Simulation summary

HSE03 predicts that Al replacing Si (Al_Si) in orthorhombic MgSiN₂ [Pna2₁] (Al doping level: 12.5%) (remark: doubtful: the moment doesn't fit the electron count, so bands are partly filled on this k-mesh) has a calculated width of the largest electronic gap close to E_F of 4.914 eV, a calculated energy separation between the highest filled and lowest empty states of 0.000 eV, a total magnetic moment per cell of 0.501 μ_B and a largest local spin magnetic moment μ_spin of 0.067 μ_B. Measurements on undoped MgSiN2 (Pna21) find a band gap of 5.6 eV (X-ray emission and absorption).
r2SCAN+D3(BJ) gives Ge replacing P (Ge_P) in tetragonal ordered In₀.₅Al₀.₅P [P-4m2] (Ge doping level: 12.5%) a calculated width of the largest electronic gap close to E_F of 0.903 eV and a calculated energy separation between the highest filled and lowest empty states of 0.000 eV. As measured, In0.5Al0.5P (alloy, F-43m) has a smallest direct gap of 2.69 eV (film, 5 K).
PBEsol+D3(BJ) predicts that a neutral Be vacancy (V_Be) in beta-BeO (32-atom simulation cell) has a calculated width of the largest electronic gap close to E_F of 6.640 eV and a calculated energy separation between the highest filled and lowest empty states of 0.000 eV. Experiment gives undoped BeO (P63mc) a band gap of 10.4 eV.
HSE06@PBE gives tetragonal AlPO₄ [I-4] a calculated width of the largest electronic gap close to E_F of 7.559 eV and a calculated energy separation between the highest filled and lowest empty states of 7.559 eV. When AlPO4 (phase not stated) is measured, the optical gap is 8.1 eV.
DFT-PBE gives rock-salt RbF a calculated width of the largest electronic gap close to E_F of 5.538 eV and a calculated energy separation between the highest filled and lowest empty states of 5.538 eV. In the lab, it shows a band gap of 10.3 eV (rock salt, mostly low-temperature values).
revPBE gives orthorhombic ordered Ga₀.₇₅Al₀.₂₅P [Pmm2] a calculated width of the largest electronic gap close to E_F of 1.730 eV and a calculated energy separation between the highest filled and lowest empty states of 1.730 eV.
PBE+D3 predicts that F replacing O (F_O) (site 1 of 3) in orthorhombic ordered Mg₀.₈Zn₀.₂O [Immm] (1 of 25 replaced) has a calculated width of the largest electronic gap close to E_F of 2.941 eV and a calculated energy separation between the highest filled and lowest empty states of 0.000 eV.
DFT-PBE predicts that rhombohedral In₃AlP₂As₂ [R3m] has a calculated width of the largest electronic gap close to E_F of 0.320 eV and a calculated energy separation between the highest filled and lowest empty states of 0.320 eV.
DFT-PBEsol predicts that a neutral N vacancy (V_N) (site 1 of 4) in alpha-Si₃N₄ (28-atom simulation cell) has a calculated width of the largest electronic gap close to E_F of 1.512 eV and a calculated energy separation between the highest filled and lowest empty states of 0.332 eV. In experiments on undoped Si3N4 (P31c), the optical gap is 5.6 eV (powder, diffuse reflectance edge).
AM05+U gives Si replacing Al (Si_Al) in chalcopyrite CuAlS₂ (1 of 8 replaced) a calculated width of the largest electronic gap close to E_F of 1.662 eV and a calculated energy separation between the highest filled and lowest empty states of 0.000 eV. Measurements on undoped CuAlS2 (chalcopyrite, I-42d) find a band gap of 3.5 eV (direct).
DFT (LDA) gives a neutral O vacancy (V_O) in hexagonal Y₂O₃ [P6/mmm] (30-atom simulation cell) (remark: doubtful: the moment doesn't fit the electron count, so bands are partly filled on this k-mesh) a calculated width of the largest electronic gap close to E_F of 1.575 eV and a calculated energy separation between the highest filled and lowest empty states of 0.000 eV. In experiments on undoped Y2O3 (cubic bixbyite, Ia-3), the optical gap is 5.71 eV (powder, diffuse reflectance).
DFT-PBEsol gives monoclinic ordered Hg₀.₅Zn₀.₅S [P2] a calculated width of the largest electronic gap close to E_F of 0.343 eV and a calculated energy separation between the highest filled and lowest empty states of 0.343 eV.
DFT-PBEsol predicts that layered LiCoO2 [R-3m] has a calculated width of the largest electronic gap close to E_F of 1.000 eV and a calculated energy separation between the highest filled and lowest empty states of 1.000 eV.
r2SCAN+rVV10 gives a neutral B-on-P antisite defect (B_P) in cristobalite-type BPO₄ [I-4] (30-atom simulation cell) a calculated width of the largest electronic gap close to E_F of 6.459 eV and a calculated energy separation between the highest filled and lowest empty states of 1.476 eV.
PBEsol+D3 gives I substituting for Se in trigonal Se [P3121] (1 in 27) a calculated width of the largest electronic gap close to E_F of 0.378 eV and a calculated energy separation between the highest filled and lowest empty states of 0.000 eV. In the lab, undoped Se (hexagonal selenium, P3121) shows a band gap of 1.8 eV (quoted experimental value).
r2SCAN+rVV10 predicts that Zr replacing Hf (Zr_Hf) in trigonal HfSnS₄ [P3m1] (1 of 4 replaced) has a calculated width of the largest electronic gap close to E_F of 1.423 eV and a calculated energy separation between the highest filled and lowest empty states of 1.423 eV.
HSE06@PBE predicts that Sb replacing Ge (Sb_Ge) in monoclinic SiGeN₂O [P2₁] (1 of 6 replaced) (remark: doubtful) has a calculated width of the largest electronic gap close to E_F of 1.755 eV.
DFT-r2SCAN gives Li2KAgF4 [I-4] a calculated width of the largest electronic gap close to E_F of 3.100 eV and a calculated energy separation between the highest filled and lowest empty states of 3.100 eV.
DFT-HSE06 gives a neutral Pt vacancy (V_Pt) in cubic YPtSb [F-43m] (48-atom simulation cell) a calculated width of the largest electronic gap close to E_F of 0.525 eV and a calculated energy separation between the highest filled and lowest empty states of 0.525 eV. Experimentally, undoped YPtSb (F-43m) has a band gap of 0.16 eV (high-temperature resistivity).
DFT (LDA) predicts that rhombohedral ordered Sc₀.₆Al₀.₄N [R-3m] has a calculated width of the largest electronic gap close to E_F of 0.370 eV and a calculated energy separation between the highest filled and lowest empty states of 0.370 eV.
HSE06@PBE predicts that monoclinic ordered Si₀.₅Ge₀.₅ [Cm] has a calculated width of the largest electronic gap close to E_F of 0.939 eV and a calculated energy separation between the highest filled and lowest empty states of 0.939 eV. In the lab, Si0.5Ge0.5 (alloy, amorphous) shows an optical gap of 1.43 eV (film, hydrogenated a-Si,Ge:H, about 50 at.% Ge, magnetron sputtered, Tauc plot).
DFT-r2SCAN predicts that Ag replacing Mn (Ag_Mn) in MnAl₂O₄ spinel (1 of 8 replaced) (remark: doubtful: the moment doesn't fit the electron count, so bands are partly filled on this k-mesh) has a calculated width of the largest electronic gap close to E_F of 3.116 eV and a calculated energy separation between the highest filled and lowest empty states of 0.000 eV.
r2SCAN0+D4 predicts that calcite-type InBO₃ has a calculated width of the largest electronic gap close to E_F of 5.522 eV and a calculated energy separation between the highest filled and lowest empty states of 5.522 eV. In the lab, it shows a band gap of 5.4 eV (powder).
PBE0 predicts that N replacing O (N_O) (site 3 of 6) in orthorhombic ordered Ta₁.₅Nb₀.₅O₅ [Amm2] (1 of 20 replaced) (remark: doubtful) has a calculated width of the largest electronic gap close to E_F of 3.084 eV.